Calculated properties

hafnium ruthenium telluride HfRuTe (F-43m) by DFT-HSE06 → computed least direct gap 0.75 eV, computed band gap with spin-orbit coupling 0.74 eV
ordered Sn0.125Si0.875 (P6_3mc) by DFT-HSE06 → computed least direct gap 0.54 eV, computed band gap with spin-orbit coupling 0.49 eV
MgSi10B2O24 (Cm) by DFT-HSE06 → computed least direct gap 6.85 eV
In2W3O12 (indium(III) tungstate) (P2_13) by DFT-PBEsol → computed least direct gap 4.48 eV
Mg4ZnO5 (P-1) by DFT-HSE06 → computed least direct gap 5.70 eV
ordered Ge0.125Si0.875 (P6_3mc) by DFT-HSE06 → computed least direct gap 0.78 eV, computed band gap with spin-orbit coupling 0.75 eV
lutetium copper selenide LuCuSe2 (Pnma) by DFT-HSE06 → computed least direct gap 2.29 eV
NbSCl (P-3m1) by HSE06+D3 → computed least direct gap 1.22 eV, density 4.88 g/cm³
Ga2Ca3Te2O12 (I-42d) by DFT-HSE06 → computed least direct gap 3.38 eV
sodium iridium sulfide NaIrS2 (R-3m) by DFT-HSE06 → computed least direct gap 2.29 eV, computed band gap with spin-orbit coupling 2.21 eV
CaGa2O4 (Fd-3m) by DFT-HSE06 → computed least direct gap 4.59 eV
lead beryllium oxide PbBe3O4 (P-62c) by DFT-HSE06 → computed least direct gap 4.49 eV
AcSeF (P4/nmm) by DFT-HSE06 → computed least direct gap 2.47 eV, computed band gap with spin-orbit coupling 2.25 eV, density 7.98 g/cm³, energy above competing phases 23 meV/atom
BeSn(BO3)2 (R-3) by DFT-HSE06 → computed least direct gap 5.81 eV, computed band gap with spin-orbit coupling 5.81 eV
Bi4Te3S3 (R3m) by HSE06+D3 → computed least direct gap 0.56 eV, computed band gap with spin-orbit coupling 0.10 eV, density 7.72 g/cm³, energy above competing phases 15 meV/atom [measured: Bi2Te1.5S1.5 (alloy, R-3m): band gap 0.2 eV (ARPES at 10-80 K)]
Ag2CuNa2CsSb2 (C2/m) by DFT-HSE06 → computed least direct gap 1.00 eV, computed band gap with spin-orbit coupling 0.83 eV
strontium lead tungsten oxide SrPbW2O8 (I-4) by DFT-HSE06 → computed least direct gap 5.17 eV, computed band gap with spin-orbit coupling 4.45 eV
Ca9As2Se6 (P-31m) by DFT-HSE06 → computed least direct gap 1.78 eV, computed band gap with spin-orbit coupling 1.31 eV
thallium titanium oxide Tl2Ti2O7 (Fd-3m) by DFT-HSE06 → computed least direct gap 0.90 eV
Ge12Si11 (Pm-3n) by DFT-HSE06 → computed least direct gap 2.20 eV, computed band gap with spin-orbit coupling 2.16 eV
TiAlYCaO6 (Pc) by DFT-HSE06 → computed least direct gap 5.01 eV, computed band gap with spin-orbit coupling 4.99 eV
δ-LiV2O5 (Cmcm) by PBE0 → computed least direct gap 3.14 eV, density 3.12 g/cm³, energy above competing phases 43 meV/atom
KBa7Bi2SbTe3 (P1) by DFT-HSE06 → computed least direct gap 1.63 eV, computed band gap with spin-orbit coupling 1.25 eV
Rb3W2O8 (C2/m) by DFT-HSE06 → computed least direct gap 2.64 eV
AgScBr4 (Cmmm) by HSEsol → computed least direct gap 2.66 eV, density 4.55 g/cm³, energy above competing phases 47 meV/atom
β-sodium aluminum dioxide by DFT-HSE06 → computed least direct gap 5.69 eV, density 2.76 g/cm³, energy above competing phases -111 meV/atom [measured: density 2.69 g/cm³]
LuHfTaO6 (P212121) by HSEsol → computed least direct gap 5.92 eV, density 9.72 g/cm³, energy above competing phases 35 meV/atom
Sc3As5O12 (I-43m) by DFT-HSE06 → computed least direct gap 4.58 eV
Li5AlH2F6 (P4332) by PBE0 → computed least direct gap 7.51 eV, density 2.20 g/cm³, energy above competing phases 48 meV/atom
barium mercury telluride Ba2HgTe2 (P4/nmm) by DFT-HSE06 → computed least direct gap 1.77 eV
AlPaBr6Cl2 (Pm) by DFT-HSE06 → computed least direct gap 3.10 eV
PrErO3 (Pnma) by DFT-HSE06 (remark: 4f levels left out) → computed least direct gap 6.31 eV, computed band gap with spin-orbit coupling 6.27 eV